DFT results

GW (G0W0@PBEsol) gives NaCl-type OSr a theoretical smallest direct gap of 5.157 eV. In experiments on OSr (Fm-3m), the smallest direct gap is 5.79 eV (NaCl structure, 2 K, at X).
PBE gives CdMg4O5 [Immm, No. 71] a theoretical smallest direct gap of 3.087 eV.
r²SCAN+rVV10 predicts that Ge2Sc2SeTe4 [Cm, No. 8] has a theoretical smallest direct gap of 1.161 eV.
GW (G0W0@PBE) predicts that Si [C2/m, No. 12] (under uniaxial strain of +3.6% in the [100] direction) has a theoretical smallest direct gap of 1.070 eV. In experiments on unstrained Si (Fd-3m), the smallest direct gap is 3.34 eV (at zone centre).
GLLB-SC predicts that wurtzite BeTe [P63mc, No. 186] (under biaxial strain of +1.5% in the (0001) plane) has a theoretical smallest direct gap of 3.822 eV. Experiment gives unstrained BeTe (F-43m) a smallest direct gap of 4.2 eV.
PBEsol predicts that InN5Sc2Y2 [Cm, No. 8] has a theoretical smallest direct gap of 1.404 eV.
PW91 predicts that a free-standing 2D crystal of S3SeW2 (in-plane εxx = εyy = +1%) has a theoretical smallest direct gap of 1.612 eV.
GW (G0W0@PBE) predicts that cubic AsB [F-43m, No. 216] (under biaxial strain of -0.8% in the (001) plane) has a theoretical smallest direct gap of 4.072 eV. Measurements on unstrained AsB (F-43m) find a smallest direct gap of 4.12 eV (298 K, ellipsometry).
LDA predicts that a free-standing 2D crystal of Hf3Se5Te (+1.6% uniaxial strain along the shortest lattice vector) has a theoretical smallest direct gap of 1.074 eV.
GW (G0W0@PBE) gives sellaite (F2Mg) (under biaxial strain of -2% in the (001) plane) a theoretical smallest direct gap of 11.30 eV. Experiment gives unstrained F2Mg (P42/mnm) a band gap of 12.4 eV (reflectance).
revPBE gives Li2MgO6Si2 [R-3, No. 148] a theoretical smallest direct gap of 3.898 eV.
PBE predicts that MoO9W2 [Cmmm, No. 65] (under biaxial strain of +2.4% in the (001) plane) has a theoretical smallest direct gap of 0.835 eV.
HSE06@PBE predicts that Mo2Se5Te3W2 [P3m1, No. 156] (+2.4% shear, axes [11-20] and [1-100]) has a theoretical smallest direct gap of 1.624 eV.
TPSS gives wurtzite CdTe [P63mc] a theoretical smallest direct gap of 0.855 eV. In the lab, CdTe (P63mc) shows a band gap of 1.47 eV (film, UV-Vis absorption).
HSE06+D3(BJ) gives 4H-CSi [P63mc, No. 186] (pressure: 9 GPa) a theoretical smallest direct gap of 4.433 eV. In the lab, CSi (3C, F-43m) at ambient pressure shows a smallest direct gap of 6.0 eV (298 K).
PBE predicts that Ge4Si3Zr [P3m1, No. 156] (remark: doubtful: the gap is so narrow that the bands may be crossed or inverted) has a theoretical smallest direct gap of 0.511 eV.
mBJ gives HfO8Zr3 [Pmm2, No. 25] (under biaxial strain of +3% in the (001) plane) a theoretical smallest direct gap of 4.662 eV.
PBE gives MgO6Zn5 [R3, No. 146] (pressure: 4 GPa) a theoretical smallest direct gap of 1.217 eV.
GLLB-SC predicts that GeO4Sn [Cmmm, No. 65] has a theoretical smallest direct gap of 2.419 eV.
PBE+D4 gives SSeTeZn3 [P3m1, No. 156] a theoretical smallest direct gap of 0.331 eV.
SCAN predicts that Si3Sn [P3m1, No. 156] has a theoretical smallest direct gap of 0.334 eV.
AM05 gives S8Sn3Zr [R-3m, No. 166] a theoretical smallest direct gap of 0.730 eV.
GW (G0W0@PBE) gives GeSiO4 [Cmmm] (+1.6% uniaxial strain along [100]) a theoretical smallest direct gap of 5.432 eV.
LDA predicts that Li2ZrF6 [P-31m] has a theoretical smallest direct gap of 6.868 eV.
r2SCAN gives C2CsLuO6 [C2/c, No. 15] (under uniaxial strain of -1% in the [100] direction) a theoretical smallest direct gap of 5.247 eV.
GW (G0W0@PBE) predicts that AsNa3S4 [I-43m, No. 217] has a theoretical smallest direct gap of 3.114 eV.
SCAN predicts that O4SnZr [Cmmm, No. 65] has a theoretical smallest direct gap of 2.818 eV.
PBE predicts that BaSrZr2O6 [R3m] has a theoretical smallest direct gap of 3.311 eV.
HSE03 gives O8Si3Zr [P2/m, No. 10] a theoretical smallest direct gap of 2.641 eV.
HSE06@PBE predicts that Ga6P5As [P-4m2] has a theoretical smallest direct gap of 2.165 eV.
HSE06@PBE predicts that AlAs2Ga3Sb2 [Pmm2, No. 25] has a theoretical smallest direct gap of 0.852 eV.
PBE+U gives Hf2KO6Sc [Pmm2, No. 25] (in the unit cell of KScTi2O6) a theoretical smallest direct gap of 3.818 eV.